We ran r2SCAN on RuBiO3 (#221) and found that its reflectance at 589 nm is 45.54 %, its refractive index at 589 nm is 2.392, its extinction coefficient at 589 nm is 2.462, its refractive index at 193 nm is 2.392 and its extinction coefficient at 193 nm is 2.228. When NiCo2Nb3Si3 (#156) (uniaxial [0001] strain of -1%) is calculated with PBEsol, the reflectance at 589 nm is 52.90 %, the refractive index at 589 nm is 4.842, the extinction coefficient at 589 nm is 2.645, the refractive index at 193 nm is 1.432 and the extinction coefficient at 193 nm is 2.625. We ran HSE06+D3(BJ) on BiInSb2S3Te3 (#6) and found that its reflectance at 589 nm is 52.08 %, its refractive index at 589 nm is 5.369, its extinction coefficient at 589 nm is 2.062, its refractive index at 193 nm is 1.079 and its extinction coefficient at 193 nm is 1.611. When Nb3Ti3Ge2Si (#189) is calculated with r2SCAN, the reflectance at 589 nm is 62.88 %, the refractive index at 589 nm is 3.161, the extinction coefficient at 589 nm is 4.092, the refractive index at 193 nm is 1.934 and the extinction coefficient at 193 nm is 2.366. When Fe2TiSr3O9 (#123) (under uniaxial strain of +1.6% in the [110] direction, other dimensions fixed) is calculated with PBEsol, the reflectance at 589 nm is 35.80 %, the refractive index at 589 nm is 2.351, the extinction coefficient at 589 nm is 1.849, the refractive index at 193 nm is 1.569 and the extinction coefficient at 193 nm is 0.531. When MgPt5Sn (P4/mmm) is calculated with LDA, the reflectance at 589 nm is 64.16 %, the refractive index at 589 nm is 3.335, the extinction coefficient at 589 nm is 4.293, the refractive index at 193 nm is 1.463 and the extinction coefficient at 193 nm is 1.696. We ran PBEsol on AuCuK2Br6 (#139) (remark: doubtful: the result may have an error that comes from the set-up or the analysis) and found that its reflectance at 589 nm is 21.25 %. We ran PBEsol on GaCu2AuS4 (#121) ((001) biaxial strain, ε = -1%) and found that its reflectance at 589 nm is 4.446 %, its refractive index at 589 nm is 1.458, its extinction coefficient at 589 nm is 0.248, its refractive index at 193 nm is 2.162 and its extinction coefficient at 193 nm is 1.519. When TiRuAl3 (P3m1) is calculated with PBEsol, the reflectance at 589 nm is 50.34 %, the refractive index at 589 nm is 3.089, the extinction coefficient at 589 nm is 2.857, the refractive index at 193 nm is 1.414 and the extinction coefficient at 193 nm is 2.452. When AlVHf2 (#123) (constrained to the Hf2VIn lattice) is calculated with TASK (remark: doubtful: the cells may be in different spin or electronic states, so their differences needn't come from the stated change), the reflectance at 589 nm is 51.13 %, the refractive index at 589 nm is 4.198, the extinction coefficient at 589 nm is 2.710, the refractive index at 193 nm is 1.240 and the extinction coefficient at 193 nm is 2.096. We ran HSE06+BSE on α-Ga2O3 (applied [11-20]–[1-100] shear of +6.75%) and found that its reflectance at 589 nm is 12.58 % and its refractive index at 589 nm is 2.099. Experiment gives Ga2O3 (R-3c) a refractive index of 2.01 (film, 269 nm, at 633 nm, spectroscopic ellipsometry). We ran mBEEF on BiLaS (#129) (remark: doubtful) and found that its reflectance at 589 nm is 44.58 %, its refractive index at 589 nm is 1.573 and its extinction coefficient at 589 nm is 2.175.